First-principles data

At the r²SCAN+D3(BJ) level, CN6O (No. 62) (at a pressure of 1 GPa) shows a V/N of 12.0 Å³ per atom. As measured, CN6O (Pnma) at ambient pressure has a volume of 13.58 Å³/atom (150 K, diffraction). At the DFT-PBEsol level, HfZrO4 (P21/c) shows a volumetric mass density of 7.369 g cm⁻³, a mean nearest-neighbour distance of 2.079 angstrom, a unit cell dimension a of 5.807 angstrom, a lattice parameter b of 4.832 angstrom, a c lattice constant of 5.806 angstrom and a conventional unit cell angle β of 112.6 degrees. According to DFT (LDA), carbon diselenide (CSe2) (No. 64) (at a pressure of 4.5 GPa) has a calculated band gap of 1.02 eV. At the LDA+U level, C2CuF6O6S2 (No. 2) (uniaxial [010] strain of -1.5%) shows a total magnetic moment per atom of 0.06 Bohr magnetons per atom. At the MACE-MPA-0 (machine-learned potential) level, Bi2O5Sn (No. 36) shows an E_f of -1.49 eV per atom. According to hybrid DFT (HSE06), Hf4Mo (No. 166) has a V/N of 20.8 Å³ per atom. According to DFT (r2SCAN), CaCu2GeSe4 (No. 121) has a conduction-band effective mass of 0.18 mₑ. According to PET-OMAD-S (machine-learned potential), Al3GaS4Te2 (Cm) has a softest optical mode frequency at q = 0 (negative if unstable) of 40.60 cm^-1. At the DFT-PBEsol level, B2In2N5Sc (No. 160) (in the In2GaB2N5 lattice) (remark: doubtful) shows a hole effective mass (harmonic mean over directions) of 0.635 mₑ. According to r²SCAN+rVV10, Bi2GeS7Sb2 (No. 156) has a volumetric mass density of 5.471 g cm⁻³, a mean nearest-neighbour distance of 2.713 angstrom, a unit cell dimension a of 3.929 angstrom, a c lattice constant of 21.77 angstrom and a mean first-shell distance at the S site of 2.792 angstrom. At the DFT-PBEsol level, Fe2Cu4InGa (P4/mmm) (on the lattice of Fe2Rh4InGa) shows a total magnetic moment per atom of 0.71 Bohr magnetons per atom. According to DFT (r2SCAN), F6GeNb (No. 225) has a volumetric mass density of 3.111 g cm⁻³, a mean nearest-neighbour distance of 2.013 angstrom, a unit cell dimension a of 8.420 angstrom and a Ge-site bond length averaged over the 6 nearest neighbours of 2.228 angstrom. At the DFT (r2SCAN) level, HIMnO (No. 26) (-1% (010) biaxial strain) shows a largest I–ligand distance in the first coordination shell of 2.998 angstrom and a lattice strain perpendicular to the (010) planes of 0.633 %. According to DFT (r2SCAN), KP3Zn4 (No. 166) has an E_f of -0.40 eV per atom. According to MACE-MPA-0 (machine-learned potential), HfO8Zr3 (No. 115) has an E_f of -3.54 eV per atom. At the hybrid DFT (HSE06) level, NbNi2Rh (No. 123) shows a softest optical mode frequency at q = 0 (negative if unstable) of 129.7 cm^-1. At the optB88-vdW level, Sr2ScTaO6 (P4/mmm) shows a calculated band gap of 1.37 eV. According to Hartree-Fock, AlCuGa4Te8 (No. 111) has a threshold energy for strong absorption (10 per micrometer) of 6.410 eV, a reflectivity at 589 nm of 14.62 %, a refractive index at a wavelength of 589 nm of 2.238, a k at 589 nm of 0.000, a refractive index at a wavelength of 193 nm of 3.092 and a k at 193 nm of 0.155. At the hybrid DFT (HSE06) level, SnPSe (Pnna) shows a calculated band gap of 1.91 eV. At the PET-MAD-S 1.6 (machine-learned potential) level, In4AlP4Sb (Imm2) (+1.5% biaxial strain in the (001) plane) shows a strain energy of 3.021 meV per atom and a mean in-plane normal stress in the tension-positive convention of 1.225 GPa. According to hybrid DFT (HSE06), rhombohedral lanthanum aluminium oxide (No. 167) has a unit cell dimension a of 5.359 angstrom, a c lattice constant of 13.07 angstrom, a volumetric mass density of 6.556 g cm⁻³, a mean nearest-neighbour distance of 2.019 angstrom, a shortest O–X distance (X in the first shell) of 1.901 angstrom and a largest O–ligand distance in the first coordination shell of 1.901 angstrom. In experiments on LaAlO3 (R-3c), a = 3.792 Å (pseudocubic perovskite, single crystal, pseudocubic cell) and the density is 6.532 g/cm³ (perovskite, from unit-cell volume). According to HSE06+D3, C3ClN (No. 11) (at a pressure of 1.5 GPa) has a calculated Eg^dir of 4.924 eV. According to OFR2, FeLuNS (No. 123) (remark: not the ground state) has an E_f of -0.92 eV per atom. According to DFT-PBEsol, Fe2InSi (P4/mmm) has a C12 of 118.6 GPa, a C13 of 104.8 GPa, a C33 of 178.7 GPa, a C44 of 90.74 GPa, a highest spin moment of any atom of 0.775 μ_B and a Poisson's ratio (Voigt–Reuss–Hill average) of 0.273.